CuAu-ordered InGaP₂ | GFN1-xTB (tight binding) | volume: 24.1 Å³/atom
CrFeNb₂O₈ (#44) | PBE+U | volume: 11.5 Å³/atom
zircon-type ScPO₄ (#141), biaxially strained by +0.5% in the (001) plane | PBEsol | volume: 10.5 Å³/atom [observed: unstrained ScPO4 (I41/amd): volume 10.43 Å³/atom (diffraction)]
CsCl-type AlPd | PBEsol | volume: 14.1 Å³/atom
rock-salt InTe | PBE | volume: 31.1 Å³/atom [observed: volume 29.22 Å³/atom (diffraction)]
In₂GaPAs₂ (#115), biaxially strained by +1% in the (001) plane | PBEsol | volume: 25.6 Å³/atom
Cs₄PdNiBi₄ (#12) | PBEsol | volume: 38.6 Å³/atom
Hf₂ZrO₆ (#164), under 2.5 GPa pressure | PBEsol | volume: 10.6 Å³/atom
Al₃B₅N₈ (#44), under 4.5 GPa pressure | rev-vdW-DF2 | volume: 9.3 Å³/atom
wurtzite CdS (P63mc) | PBEsol | volume: 24.8 Å³/atom [observed: volume 25.12 Å³/atom (diffraction)]
BaCuSnO₄ (#107) | PBEsol | volume: 13.5 Å³/atom
Ti₄CrN₅ (#166), under 3 GPa pressure | MACE-MPA-0 (machine-learned potential) | volume: 9.2 Å³/atom